Computed values

Experimentally, unstrained AsFeMn (P-62m) has a = 6.263, c = 3.544 Å (diffraction).
Q: What does DFT-PBEsol give for AsFeMn (P6̄2m) ((0001) plane strained biaxially by -1%)?
A: The cell parameter a is 6.143 Å, the lattice constant c is 3.420 Å, the crystallographic density Dx is 8.275 g/cm3, the mean NN distance is 2.379 Å, the d_min(As–first shell) is 2.315 Å and the maximum distance from As to its first-shell neighbors is 2.530 Å.

Task: estimate the DFT-PBE result for CGe₂Si (Pmm2) (uniaxial strain ∥ [010]: +2%).
Answer: cell parameter a 3.206 Å, unit cell dimension b 3.886 Å, lattice constant c 5.299 Å, crystallographic density Dx 4.662 g/cm3, mean NN distance 2.090 Å and d_min(Ge–first shell) 2.152 Å

Q: What does DFT-PBE give for Fe₃Mo₃Si₆Zr (Cmm2) (15 GPa) (remark: not the ground state)?
A: The cell parameter a is 4.984 Å, the unit cell dimension b is 8.793 Å, the lattice constant c is 7.956 Å, the crystallographic density Dx is 6.812 g/cm3, the mean NN distance is 2.452 Å and the d_min(Fe–first shell) is 2.404 Å.

Experimentally, NiPS3 (C2/m) has a = 5.808, b = 10.095, c = 6.63 Å (powder X-ray diffraction, on the paper's own axes).
Q: What does rVV10 give for NiPS₃ (C2/m) ((001) plane strained biaxially by +1.5%)?
A: The cell parameter a is 5.961 Å, the unit cell dimension b is 10.33 Å, the lattice constant c is 6.591 Å, the crystallographic density Dx is 3.190 g/cm3, the mean NN distance is 2.157 Å and the d_min(Ni–first shell) is 2.485 Å.

Task: estimate the DFT-PBEsol result for Al2PAs (R3m) (+2% biaxial strain in the (0001) plane).
Answer: cell parameter a 4.020 Å, lattice constant c 19.11 Å, crystallographic density Dx 2.977 g/cm3, mean NN distance 2.409 Å, d_min(P–first shell) 2.373 Å and maximum distance from P to its first-shell neighbors 2.429 Å

Task: estimate the DFT-PBE result for NTeZr₂ (Pmm2) ((100) plane strained biaxially by +3%).
Answer: cell parameter a 3.229 Å, unit cell dimension b 3.537 Å, lattice constant c 6.752 Å, crystallographic density Dx 6.980 g/cm3, mean NN distance 2.541 Å and d_min(Zr–first shell) 2.351 Å

Q: What does DFT-PBEsol give for ordered In₀.₅Ga₀.₅P₀.₅As₀.₅ (P3m1)?
A: The cell parameter a is 4.056 Å, the lattice constant c is 6.743 Å, the crystallographic density Dx is 5.020 g/cm3, the mean NN distance is 2.472 Å, the d_min(As–first shell) is 2.450 Å and the maximum distance from As to its first-shell neighbors is 2.563 Å.

Q: What does DFT-PBEsol give for LiLaSb2 (P4/nmm)?
A: The cell parameter a is 4.341 Å, the lattice constant c is 10.87 Å, the crystallographic density Dx is 6.314 g/cm3, the mean NN distance is 2.976 Å, the d_min(La–first shell) is 3.262 Å and the maximum distance from La to its first-shell neighbors is 3.582 Å.

In the lab, unstrained GaN (wurtzite, P63mc) shows a = 3.189, c = 5.186 Å (quoted experimental value) and a density of 6.15 g/cm³.
Q: What does DFT-PBEsol give for wurtzite GaN (P63mc) (-2% uniaxial strain along [0001])?
A: The cell parameter a is 3.195 Å, the lattice constant c is 5.080 Å, the crystallographic density Dx is 6.194 g/cm3, the mean NN distance is 1.935 Å, the d_min(Ga–first shell) is 1.935 Å and the maximum distance from Ga to its first-shell neighbors is 1.941 Å.

Q: What does PBE+D3(BJ) give for AlBr₄Li (Cmmm)?
A: The cell parameter a is 8.381 Å, the unit cell dimension b is 9.358 Å, the lattice constant c is 3.753 Å, the crystallographic density Dx is 3.989 g/cm3 and the mean NN distance is 2.507 Å.

Task: estimate the DFT-PBE result for Sb3As (R-3m) (+3% biaxial strain in the (0001) plane).
Answer: cell parameter a 8.767 Å, lattice constant c 10.99 Å, crystallographic density Dx 5.994 g/cm3, mean NN distance 2.788 Å, d_min(As–first shell) 2.788 Å and maximum distance from As to its first-shell neighbors 2.788 Å

Task: estimate the DFT-PBEsol result for BaNiO₃Pb (Imm2) (2.5 GPa).
Answer: cell parameter a 3.709 Å, unit cell dimension b 3.827 Å, lattice constant c 12.80 Å, crystallographic density Dx 8.243 g/cm3 and mean NN distance 2.111 Å

Q: What does DFT-PBE give for GeMoSi (Cmmm)?
A: The cell parameter a is 4.640 Å, the unit cell dimension b is 8.075 Å, the lattice constant c is 4.636 Å, the crystallographic density Dx is 7.520 g/cm3, the mean NN distance is 2.641 Å and the d_min(Si–first shell) is 2.592 Å.

Task: estimate the DFT-PBE result for SnSiO4 (C2) (+3% biaxial strain in the (100) plane).
Answer: cell parameter a 5.298 Å, unit cell dimension b 9.712 Å, lattice constant c 9.272 Å, crystallographic density Dx 2.936 g/cm3, mean NN distance 1.712 Å and d_min(Si–first shell) 1.627 Å

Task: estimate the PBE+D3(BJ) result for ordered In₀.₅Ga₀.₅S (P6̄m2) (uniaxial strain ∥ [0001]: -3%).
Answer: cell parameter a 3.742 Å, lattice constant c 15.37 Å, crystallographic density Dx 4.433 g/cm3, mean NN distance 2.440 Å, d_min(S–first shell) 2.382 Å and maximum distance from S to its first-shell neighbors 2.498 Å

Task: estimate the DFT-PBE result for AsB₂N (P4̄m2) (uniaxial strain ∥ [001]: -0.5%).
Answer: cell parameter a 3.001 Å, lattice constant c 4.284 Å, crystallographic density Dx 4.757 g/cm3, mean NN distance 1.786 Å, d_min(N–first shell) 1.720 Å and maximum distance from N to its first-shell neighbors 1.720 Å